Simulation summary

Crystal & Space group & Method & Result & experiment \\
\hline
TiCr2O8 & P-3m1 & HSE & theoretical smallest valence-to-conduction band separation at the same k-point 2.78 eV & - \\
HgAgF3 & R3c & the study of doping limits (r²SCAN, against HSE06's band edges) & n-type Fermi-level pinning position below the conduction band edge -0.23 eV & - \\
Pt4RhFe4B & P1 & r²SCAN & highest magnetic moment on any atom 3.28 μ_B; magnetisation μ0M 1.20 T; absolute spin polarisation at the Fermi level 39 %; magnetic energy difference ΔE = E_other − EFM (lowest-energy other order) 41.3 meV per magnetic atom & - \\
TaKTe2 & P6_3/mmc & HSE & theoretical smallest valence-to-conduction band separation at the same k-point 1.04 eV; theoretical band gap with SOC 0.75 eV & - \\
ordered CuGaAl2Te0.5S4.5 & P1 & r²SCAN & heat of formation -0.9 eV/atom & - \\
Sc2Ca9O12 & C2/m & HSE & theoretical bandgap 4.5 eV & - \\
Cu4Ac3Si4 & Immm & r²SCAN & bulk modulus B 87 GPa & - \\
Ta2Pd & P4/nmm & r²SCAN & average volume per atom 17 Å³/atom & - \\
NdNaS2 & R-3m & r²SCAN & electronic dielectric permittivity εel (r2SCAN meta-GGA) 4.98 & - \\
MoTa6TiP8 & Cmm2 & GGA-PBEsol & magnetization M 0.0 μ_B/atom & - \\
TlTi6B11 & Cmmm & r²SCAN & heat of formation -1.0 eV/atom & - \\
Cd2Cu2MnTi2 & I4/mmm & r²SCAN & heat of formation -0.1 eV/atom & - \\
L10 AuPd & - & r²SCAN & heat of formation -0.1 eV/atom & - \\
alpha-BaZn2As2 & Pnma & r²SCAN & theoretical bandgap 0.5 eV & BaZn2As2 (tetragonal ThCr2Si2-type (beta), I4/mmm): band gap = 0.23 eV (ceramic, four-probe dc conductivity) \\
Cu5LiP2S8 & Pm & r²SCAN & bulk modulus B 75 GPa & - \\
MnIn17Ga18As35Se & Pm & r²SCAN+rVV10 & heat of formation -0.4 eV/atom & - \\